First-principles data

formula & symmetry & system & lab value & theory & calculated band gap [eV] \\
\hline
BaLuCu$_2$Ge$_2$ & P$\bar{3}$m1 & - & - & HSE12+SOC & 0.00 \\
ordered GaAs$_{0.4}$Sb$_{0.6}$ & R$\bar{3}$m & with the lattice vectors of In$_5$As$_2$Sb$_3$ & - & HSE06 hybrid DFT & 0.00 \\
NaHf$_2$N$_3$ & P$\bar{3}$m1 & - & - & GW (G₀W₀@PBE) & 2.75 \\
TiNbZn$_4$ & F$\bar{4}$3m & - & - & HSE06 hybrid DFT & 0.00 \\
MgTiAu$_2$Si$_2$ & P$\bar{6}$m2 & with the lattice vectors of MgScAu$_2$Si$_2$ & - & HSE06 hybrid DFT & 0.00 \\
TiSe$_2$Cl$_2$ & P$\bar{1}$ & - & - & optB88-vdW & 0.73 \\
Ti$_4$N$_3$O & Cmmm & with the lattice vectors of Zr$_4$N$_3$O & - & HSE06 hybrid DFT & 0.00 \\
CaHfF6 & Fm-3m & - & - & M06-SX & 10.32 \\
In4TeSe2S & Cm & -4.5% biaxial strain in the (100) plane, other dimensions held & - & rVV10 & 0.51 \\
VAlO$_3$ & R$\bar{3}$ & - & - & PBEsol+DMFT & 0.68 \\
GaAl$_2$PAs$_2$ & I$\bar{4}$m2 & - & - & DD-RSH-CAM & 2.08 \\
NaCuHgGeSSe3 & P1 & on the lattice of NaCuHgSnSSe3 & - & PBEsol0 & 1.52 \\
CdHgTe2 & P-4m2 & 1 + 1 superlattice & - & HSE06 hybrid DFT & 0.66 \\
HfWTiN$_3$ & P$\bar{3}$m1 & with the lattice vectors of HfZrTiN$_3$ & - & HSEsol & 0.00 \\
Ti$_6$Nb$_2$VZn$_3$ & Cmmm & - & - & vdW-DF-cx & 0.00 \\
post-perovskite magnesium metagermanate & - & (010) biaxial strain, ε = -2% & unstrained MgGeO3 (Pbca): optical gap = 5.68 eV (polycrystal, 295 K, diffuse reflectance) & DFT (PBEsol) & 3.10 \\
Ga2Se3 & I41md & +2.4% biaxial strain in the (001) plane, other dimensions held & unstrained Ga2Se3 (phase not stated): band gap = 1.9 eV & DD-RSH-CAM & 3.24 \\
ScAgTe$_2$ & P$\bar{4}$2$_1$m & - & - & vdW-DF-C09 & 0.35 \\
α-silver gallium oxide & - & [0001] axis strained uniaxially by -1% & unstrained AgGaO2 (R-3m): optical gap = 2.38 eV (optical onset) & HSE06 hybrid DFT & 2.10 \\
Hf$_2$Ti$_3$Rh & R$\bar{3}$m & - & - & DFT-LDA & 0.00 \\
Ca$_2$Ag$_8$ZnHg & P$\bar{6}$m2 & - & - & HSE06 hybrid DFT & 0.00 \\
strontium hexafluorosilicate & Fm$\bar{3}$m & with the lattice vectors of SrTiF$_6$ & - & B3LYP & 8.86 \\
SnGeSi$_4$ & P3m1 & - & - & sX-LDA & 0.00 \\
bismuth tellurochloride & P6$_3$mc & - & band gap = 0.77 eV (an absorption edge that doping may raise slightly, at 5 K, by infrared transmission, on thin flakes) & HSE06@PBE & 1.72 \\
RbTlI$_2$O$_6$ & Pm & with the lattice vectors of KRbI$_2$O$_6$ & - & HSE12s & 4.10 \\
SrAl$_2$Te$_4$ & I422 & - & - & r2SCAN meta-GGA & 1.93 \\
AgTlSnClF$_5$ & P1 & - & - & HSE06 hybrid DFT & 4.58 \\
ordered La$_5$Mg$_{0.5}$Cd$_{0.5}$ & I4/mmm & - & - & HSE06 hybrid DFT & 0.00 \\
VWCN & Amm2 & - & - & HISS & 0.00 \\
HfZrTi$_2$Si$_4$ & Pm & - & - & HSE06 hybrid DFT & 0.00 \\
NaNCO & Cmcm & - & - & vdW-DF3-opt2 & 4.46 \\
r-BN & R3m & - & optical gap = 5.95 eV (3-layer polytype, 8 K, micro-photoluminescence) & HSE06 hybrid DFT & 5.36 \\